Computed values

Calculations on perovskite neodymium scandate with optB86b-vdW yield a V/N of 12.9 Å3/atom. In the lab, it shows a volume of 12.91 Å³/atom (diffraction).
Calculations on chromium hexacarbonyl [No. 62] with vdW-DF2 yield a V/N of 15.5 Å3/atom. Measurements on it find a volume of 15.90 Å³/atom (diffraction).
With BLYP, we obtain for tetragonal CsO2 [I4/mmm] a V/N of 25.9 Å3/atom. Experiment gives CsO2 (I4/mmm) a volume of 24.55 Å³/atom (diffraction).
Calculations on barium hexaboride [No. 221] with vdW-DF2 yield a V/N of 11.4 Å3/atom. Experiment gives BaB6 (Pm-3m) a volume of 11.11 Å³/atom (diffraction).